DFT results

formula & space group & case & measured & method & remark & result \\
\hline
CsCl-type NiAl & - & (110) surface plane, t_film = 12.3 Å & - & optB86b-vdW & - & N(E) within ~0.2 eV of E_F 0.489 states/eV per atom \\
ordered Sn0.5Si0.5O2 & I4_1/amd, tetragonal & neutral vacant Si site (Va_{Si}), supercell of 36 atoms & - & GGA-PBE & - & mean outward displacement of first-shell atoms from the defect site 0.034 angstrom; largest atomic shift in the host crystal 0.093 angstrom \\
Ga-I & - & (001) surface plane, t_film = 11.6 Å & - & GGA-PBEsol & doubtful & N(E) within ~0.2 eV of E_F 0.256 states/eV per atom \\
antifluorite Mg2Ge & - & (311) surface plane, t_film = 13.4 Å & - & GGA-PBEsol & - & vacuum work function 3.86 eV \\
clausthalite (PbSe) & - & - & - & TPSS & - & maximum zone-centre vibrational frequency of the computational cell 87.00 cm-1 \\
ordered Mg0.25Cd0.5Zn0.25S & P3m1, trigonal & - & - & LDA & - & calculated maximum bandgap in the neighbourhood of the Fermi energy 1.271 eV; calculated gap between the highest occupied and lowest unoccupied levels 1.271 eV \\
wurtzite GaAs & - & (10-10) surface plane, t_film = 3.5 Å & GaAs (F-43m): ionisation energy 5.5 eV (sum of gap and electron affinity) & HSE06@PBE & - & IP 5.67 eV \\
NaPb3 & Pm-3m & In substituting for Pb, 4.17% In & - & GGA-PBEsol & - & a 4.841 angstrom; average bond length at the dopant site (12 nearest neighbors) 3.397 angstrom; atomic volume change ΔΩ/Ω_0 -0.546 % \\
ordered In0.5Al0.5Sb & R3m, rhombohedral & Sb-site Sn (Sn_{Sb}) (next to 3 Al and 1 In), 1 out of 14 & - & PET-MAD-S 1.6 (machine-learned potential) & - & substitution energy 0.99 eV \\
ordered Hf0.5Zr0.5C & P-6m2, hexagonal & - & - & GGA-PBEsol & - & mean atomic volume 12.4 A^3/atom \\
TiMoN2 & P-3m1 & (10-10) surface, 9.8 Å film & - & GGA-PBEsol & - & surface energy σ 2.21 J m⁻² \\
ordered Mg0.5Zn0.5O & R-3m, rhombohedral & (10-10) surface plane, t_film = 3.5 Å & - & r²SCAN & - & surface energy σ 1.74 J m⁻² \\
Si4Ge3C & P-43m, cubic & Ge-site P (P_{Ge}), 1 out of 12 & - & GGA-PBEsol & - & a 5.233 angstrom; average bond length at the dopant site (4 nearest neighbors) 2.317 angstrom; atomic volume change ΔΩ/Ω_0 -0.886 % \\
Sn4TeSSe2 & - & sheet & - & HSE06@PBE & - & IP 3.96 eV \\
C54 TiSi2 & Fddd, orthorhombic & - & a = 4.8, b = 8.268, c = 8.552 Å (diffraction, on the paper's own axes), density 3.9 g/cm³ (orthorhombic) & GGA-PBEsol & - & a 4.764 angstrom; cell parameter along the b axis 8.180 angstrom; lattice parameter c 8.522 angstrom; density 4.161 g cm⁻³; nearest-neighbor distance averaged over all atoms 2.528 angstrom; smallest interatomic separation 2.521 angstrom \\
K2MgH2F2 & I4/mmm, tetragonal & - & - & GGA-PBEsol & - & E_form -1.71 eV/atom \\